First-principles data

[PBEsol] SnGe2N4 (P21/m, no. 11), (010) surface, slab thickness = 8.0 Å: electron affinity χ = 5.55 eV
[LDA] MoTe2, free-standing 2D crystal: electron affinity χ = 3.94 eV
[PBE] GeO2 (C2/m, no. 12), (001) surface, slab thickness = 6.4 Å: electron affinity χ = 5.76 eV
[PBEsol] Zn4SSe2Te (P3m1, no. 156), (11-20) surface, slab thickness = 4.0 Å: electron affinity χ = 3.10 eV
[PBE+D3(BJ)] AuBr (P42/ncm, no. 138), free-standing 2D crystal, 3-layer slab: electron affinity χ = 3.69 eV
[rev-vdW-DF2] Hf2PS2Cl (Pm, no. 6), free-standing 2D crystal, 4-layer slab (remark: doubtful): electron affinity χ = 5.51 eV
[HSE06@PBE] akimotoite (MgSiO3) (R-3, no. 148), (11-20) surface, slab thickness = 4.7 Å: electron affinity χ = 2.31 eV
[vdW-DF-C09] Si2CGe (Pmn21, no. 31), (100) surface, slab thickness = 12.4 Å: electron affinity χ = 4.71 eV
[PBEsol] InAl2PAs2 (Cm), (010) surface, 8.1 Å film: electron affinity χ = 4.17 eV
[r²SCAN] SnGe3 (P3m1, no. 156), (11-20) surface, H-passivated thin film, t = 8.3 Å: electron affinity χ = 3.38 eV
[HSE06] In2GaAs2Sb (Imm2), (010) surface, 13.1 Å film: electron affinity χ = 3.87 eV
[MS2] CdCl2-type CoCl2, free-standing 2D crystal, number of layers: 1: electron affinity χ = 5.15 eV
[PBEsol] InGa2P3 (P3m1, no. 156), (11-20) surface, slab thickness = 3.9 Å: electron affinity χ = 3.76 eV
[HSE06@PBE] wurtzite GaN, (10-10) surface, slab thickness = 8.3 Å: electron affinity χ = 3.68 eV; vs observed: electron affinity 4.06 eV ((10-10) face, scanning tunnelling spectroscopy in vacuum)
[PBEsol] WSiO4 (I41md, no. 109), (110) surface, slab thickness = 4.3 Å: electron affinity χ = 5.09 eV
[LDA] Si2GeSn (P3m1, no. 156), (11-20) surface, H-passivated thin film, t = 4.1 Å: electron affinity χ = 2.98 eV
[PBE] CuGaSSe (P3m1, no. 156), (11-20) surface, slab thickness = 5.9 Å: electron affinity χ = 4.44 eV
[PBE] diamond-cubic Ge (Fd-3m), (110) surface, 10.2 Å film, hydrogen-capped: electron affinity χ = 3.82 eV
[LDA] Si3N4, (0001) surface slab, t ≈ 7 Å, outermost N atoms replaced with Sb: electron affinity χ = 3.95 eV
[PBE0@PBE] GaAlB2N4 (P3m1, no. 156), (11-20) surface, slab thickness = 7.2 Å: electron affinity χ = 2.13 eV
[PBE] wurtzite InSb (P63mc), (11-20) surface, 7.0 Å film: electron affinity χ = 4.15 eV; vs observed: InSb (cubic, F-43m): electron affinity 4.59 eV
[rev-vdW-DF2] Pd2TeSe3 (P21, no. 4), free-standing 2D crystal, number of layers: 1 (remark: doubtful): electron affinity χ = 4.10 eV
[PBE+D3(BJ)] W3MoS6Se2 (Cm, no. 8), free-standing 2D crystal, number of layers: 1 (remark: doubtful): electron affinity χ = 4.03 eV
[PBEsol] NaI, (110) surface slab, t ≈ 11 Å, outermost Na atoms replaced with Rb: electron affinity χ = 1.19 eV